{"compound": "MgZn6Te7", "space_group": "R3m", "system": "+2.25% biaxial strain in the (11-20) plane", "method": "PET-OMat-S (machine-learned potential)", "atomic volume [A^3/atom]": 31.2}
{"compound": "HfIrNi", "space_group": "Cmcm", "method": "PBEsol", "atomic volume [A^3/atom]": 15.4}
{"compound": "C₄H₉NO₂Se", "space_group": "P-1", "system": "under uniaxial strain of +0.5% in the [010] direction", "method": "rVV10", "atomic volume [A^3/atom]": 9.0}
{"compound": "AlBSb₂", "space_group": "R3m", "system": "(10-10) biaxial strain, ε = +2.25%", "method": "r2SCAN", "atomic volume [A^3/atom]": 24.5}
{"compound": "YC", "space_group": "Cmcm", "method": "SOGGA11", "atomic volume [A^3/atom]": 16.5}
{"compound": "RbKCu₂C₄", "space_group": "P-4m2", "system": "at 6 gigapascals", "method": "HSE06", "atomic volume [A^3/atom]": 19.2}
{"compound": "NiAu₅In₄", "space_group": "C2/m", "method": "r2SCAN", "atomic volume [A^3/atom]": 20.4}
{"compound": "MgCu₂SiSe₄", "space_group": "Pmn2₁", "system": "(010) biaxial strain, ε = +1.5%", "method": "MACE-MPA-0 (machine-learned potential)", "atomic volume [A^3/atom]": 22.9, "experimental value": "unstrained MgCu2SiSe4 (Pmn21): volume 21.98 Å³/atom (293 K, diffraction)"}